Simulation summary

CdAg2Br4 (No. 65) by HSE => calculated band gap 2.29 eV
Au7K2Cs (No. 38) by r²SCAN => bulk modulus 55 GPa
SrBa5O6 (No. 12) by HSE => calculated least direct gap 3.48 eV
Hf3Mn2Ga6 (Pmmn) by r²SCAN => density 9.73 g/cm³, energy above competing phases -12 meV/atom, cohesive energy 4.33 eV/atom, states at Fermi level 0.49 per eV per atom
Ca5P3O12Br (No. 176) by r²SCAN => formation energy -3.10 eV/atom
ZnMn2N (No. 63) by r²SCAN => volume 11.8 Å³/atom
Al6Rh5Fe (No. 71) by r²SCAN => largest atomic moment 0.51 μB, magnetisation 0.00 T, size of the spin polarisation at Fermi level 0.00 %, lead of parallel spins over the best other order -8 meV per magnetic atom
W2Li2O7 (No. 2) by r²SCAN+U => bulk modulus 64 GPa
Zr3Ir (I-42m) by r²SCAN => net magnetic moment 0.06 μB/atom
Fe2IrSi (F-43m) by r²SCAN => formation energy -0.37 eV/atom
Co10Ge3O16 (No. 166) by r²SCAN+U => calculated band gap 2.40 eV
AlNi3O6 (No. 164) by r²SCAN => volume 9.8 Å³/atom
MoFeLaCaO6 (No. 7) by the RPA on the spins' coupling (on r²SCAN+U's orbitals) => lead of parallel spins by the RPA -127 meV per magnetic atom, coupling across one anion by the RPA -21.2 meV
CoHfSi3 (No. 65), (151) slab, without spin polarization by r²SCAN => work function 4.46 eV
Mg4TeSe3 (No. 166) by HSE => calculated band gap 1.15 eV
BaAl2O7B2 (No. 155) by HSE => calculated least direct gap 6.43 eV; vs measured: optical gap 6.19 eV